Simulation summary

HgTiMoO6 [P3] was studied in r2SCAN meta-GGA, where its mean atomic volume equals 12 Å³ per atom.
C17H16O3S [P-1] was studied in r2SCAN+rVV10, where its mean atomic volume equals 9 Å³ per atom.
ordered Hf0.5Ti0.5S2 [C2/m] was studied in r2SCAN+rVV10, where its mean atomic volume equals 21 Å³ per atom.
Ti4MnPd15 [P4/mmm] was studied in r2SCAN meta-GGA, where its mean atomic volume equals 15 Å³ per atom.
Within r2SCAN meta-GGA, Sc5MgAl6 [Immm] is found to have a mean atomic volume of 19 Å³ per atom.
Within r2SCAN+rVV10, RbK(NH2)2 [Pm] is found to have a mean atomic volume of 14 Å³ per atom.
Within r2SCAN meta-GGA, Sr2Rh3Sn4 [Fmmm] is found to have a mean atomic volume of 23 Å³ per atom.
As measured, NiC4O4·4H2O (C2/c) has a volume of 9.29 Å³/atom (298 K, diffraction). NiC4O4·4H2O [C2/c] was studied in r2SCAN+U+rVV10, where its mean atomic volume equals 9 Å³ per atom.
Within r2SCAN meta-GGA, InGa2Sn2 [P4/mbm] is found to have a mean atomic volume of 24 Å³ per atom.
SrUS2F [P4/nmm] was studied in r2SCAN meta-GGA, where its mean atomic volume equals 22 Å³ per atom.
Within r2SCAN+U, Rb2PbPuBr8 [P2/m] is found to have a mean atomic volume of 41 Å³ per atom.
TlPbGeTe3 [P21/m] was studied in r2SCAN+rVV10, where its mean atomic volume equals 34 Å³ per atom.
Nb2Pt9Ga [P4/mmm] was studied in r2SCAN meta-GGA, where its mean atomic volume equals 15 Å³ per atom.
Within r2SCAN+rVV10, RbBiAuCl6 [C2] is found to have a mean atomic volume of 32 Å³ per atom.
Within r2SCAN meta-GGA, RbLiSi2O5 [P21] is found to have a mean atomic volume of 14 Å³ per atom.
MnScCr2Se6 [R3] was studied in r2SCAN meta-GGA, where its mean atomic volume equals 21 Å³ per atom.
Nb3Sb(PO4)6 [R3] was studied in r2SCAN meta-GGA, where its mean atomic volume equals 14 Å³ per atom.
Within r2SCAN meta-GGA, TlCrGeS3 [P21/m] is found to have a mean atomic volume of 23 Å³ per atom.
Tl2GeF7 [P1] was studied in r2SCAN meta-GGA, where its mean atomic volume equals 17 Å³ per atom.
BaMnCuAs2 [I-4m2] was studied in r2SCAN meta-GGA, where its mean atomic volume equals 22 Å³ per atom.
Within r2SCAN meta-GGA, Ti2FeNiIr2In2 [P-4m2] is found to have a mean atomic volume of 15 Å³ per atom.
Within r2SCAN meta-GGA, Ca3Ni2Si7 [Cmmm] is found to have a mean atomic volume of 17 Å³ per atom.
Within r2SCAN meta-GGA, RhPt2Au [P4mm] is found to have a mean atomic volume of 16 Å³ per atom.
Y4Rh7Ge6 [Im-3m] was studied in r2SCAN meta-GGA, where its mean atomic volume equals 17 Å³ per atom.
Within r2SCAN+U, RbSrUCl6 [P-31c] is found to have a mean atomic volume of 37 Å³ per atom.
Within r2SCAN+rVV10, CoVTe4 [Pmn21] is found to have a mean atomic volume of 24 Å³ per atom.
Sc5BeAl4 [P4/mmm] was studied in r2SCAN meta-GGA, where its mean atomic volume equals 19 Å³ per atom.
Within r2SCAN+rVV10, Ho5PdSb2 [Pnma] is found to have a mean atomic volume of 26 Å³ per atom.
Within r2SCAN meta-GGA, ErFe4Ge2 [Pnnm] is found to have a mean atomic volume of 15 Å³ per atom.
NiAgZn6 [P4/mmm] was studied in r2SCAN meta-GGA, where its mean atomic volume equals 14 Å³ per atom.
Within r2SCAN meta-GGA, Zr2Co3Ge [P63/mmc] is found to have a mean atomic volume of 14 Å³ per atom.
Within r2SCAN meta-GGA, AcPdTeO6 [P-31c] is found to have a mean atomic volume of 15 Å³ per atom.